Task: estimate the DFT (PBEsol) result for Ca2Nb2O7 [Cmc21].
Answer: average volume per atom 12.9 Å^3/atom
In experiments on Ca2Nb2O7 (Pna21), the volume is 12.73 Å³/atom (293 K, diffraction).

Q: What does DFT (r2SCAN) give for layered antiperovskite Li7O2Br3 [I4/mmm]?
A: The average volume per atom is 13.8 Å^3/atom.
In experiments on it, the volume is 14.66 Å³/atom (diffraction).

Task: estimate the DFT (r2SCAN) result for Li3RhO4 [Cmmm] (remark: not the ground state).
Answer: average volume per atom 8.8 Å^3/atom

Task: estimate the DFT (PBEsol) result for KNaAsH [P3m1].
Answer: average volume per atom 23.9 Å^3/atom

Task: estimate the DFT (r2SCAN) result for Cu2SnTe3 [Imm2].
Answer: average volume per atom 28.7 Å^3/atom

Task: estimate the HSE12s+SOC result for CaLi [Pm-3m].
Answer: average volume per atom 32.8 Å^3/atom

Q: What does r2SCAN+D3(BJ) give for Y3AlN4 [R3m]?
A: The average volume per atom is 16.2 Å^3/atom.

Task: estimate the DFT (PBEsol) result for α-GeTe [R3m].
Answer: average volume per atom 26.2 Å^3/atom
Experiment gives GeTe (Fm-3m) a volume of 27.16 Å³/atom (diffraction).